DFT results

Compound & Symmetry & Case & Functional & Remark & Result & measured \\
\hline
tricobalt tellurate & R3 & - & DFT-PBEsol & not the ground state & unit cell dimension a 5.120 Å; c-axis length 13.83 Å; ρ 6.354 g/cm3; average distance from each atom to its closest neighbor 1.984 Å & a = 5.194, c = 13.824 Å (single crystal, 297 K, single-crystal X-ray diffraction) \\
CdCrSe₂ & R3m & - & DFT-PBEsol & - & unit cell dimension a 4.152 Å; c-axis length 20.59 Å; ρ 5.225 g/cm3; average distance from each atom to its closest neighbor 2.517 Å; shortest bond length from Cd to its first coordination sphere 2.612 Å; distance from Cd to its farthest first-shell neighbor 2.642 Å & - \\
AlBN2 & P3m1 & - & DFT-PBEsol & - & unit cell dimension a 2.842 Å; c-axis length 9.355 Å; ρ 3.341 g/cm3; average distance from each atom to its closest neighbor 1.658 Å; shortest bond length from N to its first coordination sphere 1.518 Å; distance from N to its farthest first-shell neighbor 1.894 Å & - \\
K3TaNb2O9 & Cm & +1% biaxial strain in the (001) plane & DFT-PBEsol & - & unit cell dimension a 5.705 Å; lattice parameter b 17.10 Å; c-axis length 3.966 Å; ρ 5.389 g/cm3; average distance from each atom to its closest neighbor 2.085 Å; shortest bond length from O to its first coordination sphere 1.896 Å & - \\
Ta2TiN3 & P-6m2 & at 4 GPa & DFT (LDA) & - & unit cell dimension a 2.879 Å; c-axis length 8.313 Å; ρ 12.57 g/cm3; average distance from each atom to its closest neighbor 2.157 Å & - \\
scandium tantalate & P2₁ & uniaxially strained by +1% along [100] & DFT-PBE & - & unit cell dimension a 5.109 Å; lattice parameter b 5.080 Å; c-axis length 5.271 Å; ρ 7.148 g/cm3; average distance from each atom to its closest neighbor 2.028 Å; shortest bond length from O to its first coordination sphere 1.962 Å & - \\
AgBiCl4 & - & sheet, +2% uniaxial strain along a shortest lattice vector & DFT-PBEsol & - & unit cell dimension a 4.050 Å; lattice parameter b 6.974 Å; average distance from each atom to its closest neighbor 2.700 Å; thickness d from the bottommost to the topmost atom 3.159 Å; shortest bond length from Bi to its first coordination sphere 2.680 Å; distance from Bi to its farthest first-shell neighbor 2.751 Å & - \\
Ca₆N₂SbAs & Fm3̄m & - & DFT-PBE & - & unit cell dimension a 9.647 Å; ρ 3.441 g/cm3; average distance from each atom to its closest neighbor 2.612 Å; shortest bond length from As to its first coordination sphere 3.411 Å; distance from As to its farthest first-shell neighbor 3.411 Å & - \\